{"formula": "Sc3Ag2Zn", "sg": "P4/mmm", "xc": "AM05", "electronic density of states near the Fermi level (within about 0.2 eV) [states/eV per atom]": 0.882}
{"formula": "AlBAsSb", "sg": "Pmm2", "case": "-1% biaxial strain in the (001) plane", "xc": "r²SCAN", "remark": "without LO-TO splitting", "highest-frequency Γ mode without LO–TO splitting [1/cm]": 574}
{"formula": "SrIrRhS₆", "sg": "P312", "xc": "GGA-PBEsol", "electronic density of states near the Fermi level (within about 0.2 eV) [states/eV per atom]": 0.457, "polycrystalline shear modulus in the Voigt-Reuss-Hill approximation [GPa]": 17.51, "E_VRH [GPa]": 48.73, "elastic constant C11 [GPa]": 149.0, "elastic constant C12 [GPa]": 100.1, "elastic constant C13 [GPa]": 62.49}
{"formula": "HfO₂", "sg": "C2/m", "xc": "DD-RSH-CAM", "calculated band gap [eV]": 7.93, "lab value": "HfO2 (phase not stated): band gap = 5.68 eV"}
{"formula": "Fe₆Co₄NiPd", "sg": "C2/m", "xc": "PET-OMat-S (machine-learned potential)", "volume per atom [A^3/atom]": 11.9}
{"formula": "Ti₅Ga", "sg": "Cmmm", "xc": "HSE", "electronic density of states near the Fermi level (within about 0.2 eV) [states/eV per atom]": 0.865, "polycrystalline shear modulus in the Voigt-Reuss-Hill approximation [GPa]": 60.58, "E_VRH [GPa]": 156.4, "νH": 0.291, "aggregate compressional wave velocity VP [km/s]": 6.309, "polycrystalline transverse sound velocity [km/s]": 3.425}
{"formula": "Zr₅Cr", "sg": "Cmmm", "xc": "HSE", "magnetization M [Bohr magnetons per atom]": 0.29}
{"formula": "Sc₂ZnSiO₆", "sg": "R3", "xc": "LDA+U", "lowest zone-center optical phonon frequency (negative if imaginary) [1/cm]": 141.5, "mean electronic dielectric constant ε∞": 4.419, "long-wavelength index of refraction (isotropic average)": 2.102, "optical anisotropy Δn (ne − no)": -0.060}
{"formula": "rock salt MgO", "xc": "HSE", "calculated band gap [eV]": 6.58, "lab value": "band gap = 7.8 eV (rock-salt, approximate)"}
{"formula": "Zr₃Si₃N₈", "sg": "R3̄m", "xc": "HSE", "ΔHf [eV per atom]": -1.03}
{"formula": "double perovskite LiLa₂NbO₆", "xc": "r²SCAN", "cell length a [Å]": 5.621, "unit cell dimension b [Å]": 5.777, "unit-cell edge length c [Å]": 9.711, "density ρ [g/cc]": 6.095, "average nearest-neighbor distance [Å]": 2.084, "conventional-cell β [deg]": 125.1, "lab value": "a = 5.616, b = 5.767 Å (293 K, neutron powder diffraction, on the paper's own axes)"}
{"formula": "Cs₃NaSe", "sg": "Pm3̄m", "xc": "PET-MAD-S 1.6 (machine-learned potential)", "aggregate compressional wave velocity VP [km/s]": 2.069, "polycrystalline transverse sound velocity [km/s]": 1.043, "Debye temperature (elastic) [K]": 84.19}
{"formula": "Sc2FeRuIn2", "sg": "Amm2", "case": "+2.4% uniaxial strain along [100]", "xc": "HSE", "longest Ru–X distance (X = first-shell neighbor) [Å]": 2.842, "strain averaged over the two transverse directions [%]": -0.697}
{"formula": "ScInSe₂", "sg": "P6₃/mmc", "case": "-2% biaxial strain in the (0001) plane", "xc": "PET-OMat-S (machine-learned potential)", "lowest zone-center optical phonon frequency (negative if imaginary) [1/cm]": 35.61}
{"formula": "BaSiN₂", "sg": "I4̄2d", "xc": "HSE", "volume per atom [A^3/atom]": 14.3, "lab value": "BaSiN2 (Cmce): volume = 15.09 Å³/atom (150 K, diffraction)"}
{"formula": "CsRb3TeSe", "sg": "I212121", "xc": "B3PW91", "calculated band gap [eV]": 2.99}